* Tl$_{3}$NbO$_{4}$ (P321, #150): DFT-r2SCAN volume 22 Å³/atom
* CsNbB$_{2}$O$_{6}$ (Pmn2$_{1}$, #31): DFT-r2SCAN volume 15 Å³/atom; vs experiment: volume = 14.58 Å³/atom (diffraction)
* PbFCl-type zirconium oxide sulfide: DFT-r2SCAN volume 14 Å³/atom; vs experiment: ZrOS (P213): volume = 15.40 Å³/atom (diffraction)
* TiNbCCl$_{2}$ (P3m1, #156): DFT-PBEsol volume 16 Å³/atom
* Cr$_{2}$B$_{3}$ (Cmcm, #63), spin-restricted: DFT-r2SCAN volume 8 Å³/atom; vs experiment: Cr2B3 (Cmcm): volume = 8.10 Å³/atom (diffraction)
* TbFeC$_{2}$ (Amm2, #38): DFT-r2SCAN volume 13 Å³/atom
* ScB2C2 (Pmc21): DFT-r2SCAN volume 10 Å³/atom
* Nb$_{9}$O$_{21}$(PO$_{4}$) (C2, #5): DFT-r2SCAN volume 13 Å³/atom; vs experiment: Nb9O21(PO4) (I-4): volume = 13.31 Å³/atom (diffraction)
* K4Ge2SiTe6 (P1): DFT-r2SCAN volume 35 Å³/atom
* caesium hexafluoronickelate(IV) (Fm$\bar{3}$m, #225): r2SCAN+U volume 20 Å³/atom
* Ca$_{2}$H$_{2}$O (P$\bar{3}$m1, #164): DFT-r2SCAN volume 13 Å³/atom
* LuZnSiAs (P4/nmm, #129): DFT-r2SCAN volume 18 Å³/atom
* SrMg2As2 (I4/mmm): DFT-PBEsol volume 24 Å³/atom
* NaBiSn$_{2}$Te$_{4}$ (R$\bar{3}$m, #166): r2SCAN+rVV10 volume 32 Å³/atom
* ScTiNi$_{2}$Si$_{2}$ (P2$_{1}$/m, #11): DFT-r2SCAN volume 14 Å³/atom
* ordered Cs$_{1.5}$Na$_{1.5}$LuF$_{6}$ (Ia$\bar{3}$d, #230): DFT-r2SCAN volume 20 Å³/atom
* Re2B (P-3m1): r2SCANh volume 12 Å³/atom
* RbKSn2F6 (R3): DFT (LDA) volume 18 Å³/atom
* NiCuSn$_{2}$ (Pmma, #51): DFT-r2SCAN volume 18 Å³/atom
* Lu3ScPb2Te2 (R3m): DFT-r2SCAN volume 28 Å³/atom
* Li$_{4}$CaAs$_{2}$ (P6$_{3}$/mmc, #194): DFT-r2SCAN volume 18 Å³/atom
* HfCrB$_{4}$ (Cmmm, #65): DFT-PBE volume 9 Å³/atom
* LiNiN (P$\bar{6}$m2, #187): DFT-PBE volume 13 Å³/atom
* C14 CaAl$_{2}$: DFT-r2SCAN volume 21 Å³/atom; vs experiment: CaAl2 (Fd-3m): volume = 21.49 Å³/atom (diffraction)